Computed values

PET-OMat-S (machine-learned potential) predicts that MnInAl in Fmmm, No. 69 (-0.8% biaxial strain in the (010) plane) has an average volume per atom of 18 A^3/atom.
DFT (LDA) gives Mg₂TiGeO₆ in R3, No. 146 (-1% biaxial strain in the (0001) plane) an average volume per atom of 10 A^3/atom.
DFT-PBEsol predicts that Ru₄Ir₃ in P3m1, No. 156 (-0.75% uniaxial strain along [11-20]) has an average volume per atom of 14 A^3/atom.
In the lab, ZnCl2 (P21/c) shows a volume of 25.10 Å³/atom (diffraction). DFT (LDA) predicts that ZnCl₂ in R-3m, No. 166 has an average volume per atom of 20 A^3/atom.
rigid-ion Morse (force field) gives Sr2TiZrO6 in P4/mmm an average volume per atom of 13 A^3/atom.
vdW-DF2 predicts that HgZnS2 in P63mc has an average volume per atom of 26 A^3/atom.
PET-MAD-S 1.6 (machine-learned potential) gives WZr3Si4 in Pm an average volume per atom of 16 A^3/atom.
Measurements on NaNO3 (R-3c) find a volume of 12.50 Å³/atom (diffraction). DFT-r2SCAN gives nitratine (NaNO3) in R-3c an average volume per atom of 12 A^3/atom.
DFT-PBE gives K₄AsI in I4/mmm, No. 139 an average volume per atom of 46 A^3/atom.
PET-OMAD-S (machine-learned potential) predicts that CaZn₃S₄ in P3m1, No. 156 has an average volume per atom of 21 A^3/atom.
optB88-vdW predicts that TaReSe₄ in P-6m2, No. 187 (at 1 GPa) has an average volume per atom of 22 A^3/atom.
DFT-PBEsol gives W3MoGeSi7 in Imm2 an average volume per atom of 14 A^3/atom.
PET-OMat-S (machine-learned potential) predicts that CoAg in P-6m2, No. 187 has an average volume per atom of 15 A^3/atom.
EAM (force field) gives WMoAl₁₀ in P312, No. 149 (-1% biaxial strain in the (10-10) plane) an average volume per atom of 17 A^3/atom.
When unstrained TiO2 (P42/mnm) is measured, the volume is 10.39 Å³/atom (300 K, diffraction). PET-OMat-S (machine-learned potential) gives TiO₂(B) in C2/m, No. 12 (-2% uniaxial strain along [010]) an average volume per atom of 12 A^3/atom.
DFT-r2SCAN predicts that NaLaHf₂O₆ in I-42m, No. 121 (+2% biaxial strain in the (110) plane) has an average volume per atom of 14 A^3/atom.
Experiment gives Cu (Fm-3m) a volume of 11.81 Å³/atom (diffraction). EAM (force field) gives 4H-Cu in P63/mmc an average volume per atom of 12 A^3/atom.
SevenNet-0 (machine-learned potential) predicts that HfTiO₄ in I-4m2, No. 119 (at 20 GPa) has an average volume per atom of 12 A^3/atom.
MACE-MPA-0+D3(BJ) (machine-learned potential) gives Hf₃Zr₂Se₁₀ in P-3m1, No. 164 (+1% biaxial strain in the (0001) plane) an average volume per atom of 25 A^3/atom.
DFT-PBEsol gives YRu₃Si₂ in P6/mmm, No. 191 an average volume per atom of 16 A^3/atom.
In experiments on Ta2O5 (Pmmm), the volume is 12.73 Å³/atom (diffraction). SevenNet-0+D3(BJ) (machine-learned potential) gives Ta₂O₅ in Pmmn, No. 59 (remark: doubtful) an average volume per atom of 14 A^3/atom.
rev-vdW-DF2 gives WVSe₂Te₂ in P3m1, No. 156 an average volume per atom of 23 A^3/atom.
PET-OMAD-S (machine-learned potential) gives KAgB₂H₈ in P3m1, No. 156 an average volume per atom of 13 A^3/atom.
PBE+D3(BJ) gives CdSbSnI in Pmmn (at 0.5 GPa) an average volume per atom of 30 A^3/atom.